Calculated properties

[GW (G0W0 from PBE)] AsB (F-43m), fixed BP cell: calculated direct band gap = 4.378 eV [observed: unstrained AsB (zinc blende, F-43m): smallest direct gap 4.12 eV (300 K, spectroscopic ellipsometry)]
[DFT-PBE] LaSe (Fm-3m), fixed LaSb cell: density of states N(E) averaged over approximately E_F ± 0.2 eV = 0.852 states/eV per atom, mean magnitude of the group velocity on the Fermi surface = 4.979 10⁵ m/s
[DFT-PBE] rocksalt SeY (Fm-3m), biaxial ε_∥ = +2%, (001) plane: density of states N(E) averaged over approximately E_F ± 0.2 eV = 0.534 states/eV per atom, mean magnitude of the group velocity on the Fermi surface = 7.779 10⁵ m/s, elastic strain energy = 11.57 meV/atom, mean in-plane stress σ_∥ (positive = tensile) = 3.704 GPa, Drude ħω_p (rms average over x, y and z) = 6.115 eV, intraband plasma frequency ω_p (E ∥ ab) = 6.053 eV
[WC] AlB2-type MgB2 (P6/mmm), at 10 GPa: lowest Γ-point phonon frequency excluding acoustic modes (imaginary reported as negative) = 392.4 cm⁻¹